Simulation summary

KCoF3 (space group P4/mmm), at 6 GPa by PBEsol => volume per atom 12 Å³/atom [experiment: KCoF3 (Pm-3m) at ambient pressure: volume 13.49 Å³/atom (diffraction)]